DFT results

r²SCAN+rVV10 gives gamma-orthorhombic B a volume of 7 Å³/atom. Experiment gives B (R-3m) a volume of 7.87 Å³/atom (diffraction).
r²SCAN predicts that the orthorhombic TaW₂ (113) surface [Fmmm] has a work function of 4.8 eV.